DFT (PBE) predicts that MgCdZnO3 [Imm2] (+1.5% uniaxial strain along [100]) (remark: doubtful) has a mean electronic dielectric constant ε_∞ of 5.040 and a directionally averaged long-wavelength refractive index of 2.245. DFT (LDA) predicts that Zr3TiN4 [P4/mmm] (+1.5% biaxial strain in the (001) plane) has a density of electronic states g(E) within roughly 0.2 eV on either side of the Fermi level of 0.383 states/eV per atom, an E_strain of 9.942 meV atom⁻¹ and an avg. in-plane stress (+ = tension) of 9.185 GPa. optB86b-vdW gives Mg5S2Se3 [I-4m2] (remark: doubtful) a directionally averaged hole effective mass (harmonic mean) of 0.609 m_0. DFT (r2SCAN) predicts that HfTaC2 [P2/m] (P4/mmm order) has a density of electronic states g(E) within roughly 0.4 eV on either side of the Fermi level of 0.244 states/eV per atom and a ΔE vs. Pm order of 16.31 meV atom⁻¹. DFT (PBEsol) gives Ti4Si3Ge [P2/m] (+1% biaxial strain in the (001) plane, other dimensions held) a density of electronic states g(E) within roughly 0.2 eV on either side of the Fermi level of 0.557 states/eV per atom. SevenNet-0 (machine-learned potential) predicts that HgCd3S3Se [P3m1] has an atomic volume of 27.3 Å3/atom. DFT (PBEsol) predicts that IrCo3GeSi3 [R3] (at 1.5 GPa) has a change in cell volume of -0.617 %. PET-OMat-S (machine-learned potential) predicts that ZnO [F-43m] (-1.5% biaxial strain in the (111) plane, other dimensions held) (remark: without LO-TO splitting) has a highest-frequency Γ mode without LO–TO splitting of 387 cm^-1. Experiment gives ZnO (P63mc) a highest zone-centre phonon of 552 cm⁻¹ (the silent B1 mode, at 10 K, by inelastic neutron scattering, on a single crystal). SevenNet-0 (machine-learned potential) predicts that Ag2Au2OSe [Amm2] has a formation energy from the elements of 0.02 eV atom⁻¹. DFT (PBEsol) predicts that IrCoSi2 [P21] has a lattice parameter a of 4.568 Å, a b-axis lattice constant of 4.599 Å, a lattice parameter c of 4.584 Å, a ρ of 10.60 g/cm3, a ⟨d_NN⟩ of 2.362 Å and a β (conventional cell) of 90.09 deg. DFT (r2SCAN) gives V4Co7Ge6 [Im-3m] (remark: doubtful) an atomic volume of 12.7 Å3/atom. PW91 gives defect chalcopyrite CdGa2Se4 [I-4] a formation energy from the elements of -0.66 eV atom⁻¹. r2SCAN+D3(BJ) gives InGaS2 [P63mc] a conduction-band effective mass of 0.20 m_0. DFT (LDA) predicts that a 2D sheet of ZrPtS4 (-1% uniaxial strain in its plane, at right angles to a shortest lattice vector) has a conduction band minimum below the vacuum level of 5.42 eV. DFT (PBEsol) gives NaNbN2 [R-3m] (+2% biaxial strain in the (0001) plane) (remark: doubtful) a directionally averaged hole effective mass (harmonic mean) of 0.304 m_0. DFT (PBEsol) predicts that Si2CO6 [C2] has a calculated lowest direct bandgap of 6.311 eV. PET-OMat-S (machine-learned potential) predicts that L12 Pt3In [Pm-3m] has a formation energy from the elements of -0.37 eV atom⁻¹. vdW-DF-C09 gives ZrTiC2 [Pmmn] a formation energy from the elements of -0.95 eV atom⁻¹. DFT (PBE) gives InNbCGe [R3m] a ρ of 6.186 g/cm3, a ⟨d_NN⟩ of 2.309 Å, a lattice parameter a of 3.275 Å, a lattice parameter c of 25.34 Å and an average first-shell bond length around the In site of 2.458 Å. PBE+U gives GdAsO3 [P21/c] a maximum spin magnetic moment on a single atom of 6.840 Bohr magnetons. DFT (PBEsol) predicts that BaAl2SnO6 [R32] has a calculated bandgap of 0.30 eV. DFT (PBE) gives In3GaP2As2 [Cm] a shortest As nearest-neighbour distance of 2.519 Å and a d_max from As to its first coordination shell of 2.665 Å. DFT (r2SCAN) gives Ga2PAs [P3m1] (+3% biaxial strain in the (0001) plane) an atomic volume of 22.5 Å3/atom. rev-vdW-DF2 gives BiI3 [P-3] a calculated lowest direct bandgap of 2.397 eV. In the lab, BiI3 (R-3) shows a smallest direct gap of 1.96 eV (single crystal, spectroscopic ellipsometry). hybrid DFT (HSE06) predicts that lacunar spinel Mo4AlS8 [F-43m] has a magnetization M of 0.08 Bohr magnetons per atom. PBE+D3(BJ) predicts that edgarbaileyite (Hg6Si2O7) (-0.8% uniaxial strain along [100]) has a conduction-band effective mass of 0.68 m_0. PET-MAD-S 1.6+D3(BJ) (machine-learned potential) predicts that SnS2 [I-42d] has an energy difference ΔE with respect to the octahedral 1T phase of 101.9 meV atom⁻¹. MACE-MPA-0 (machine-learned potential) gives Ge2Sb2SeTe4 [Cm] a lowest Γ-point phonon frequency excluding acoustic modes (imaginary reported as negative) of -47.48 cm^-1. PBE+U gives LaW2MnO8 [P-1] a lattice parameter a of 7.317 Å, a b-axis lattice constant of 7.634 Å and a lattice parameter c of 7.768 Å. DFT (PBEsol) predicts that NaLiS2 [P-6m2] has a conduction-band effective mass of 0.52 m_0. DFT (r2SCAN) gives HfFe2 [Fd-3m] (spins ferromagnetic) a calculated bandgap of 0.00 eV. GFN1-xTB (tight binding) gives WMo3S8 [P-6m2] (-1.6% biaxial strain in the (0001) plane) (remark: doubtful: it relaxed to a cell whose proportions differ from the given one's by over 8%) a calculated lowest direct bandgap of 1.068 eV.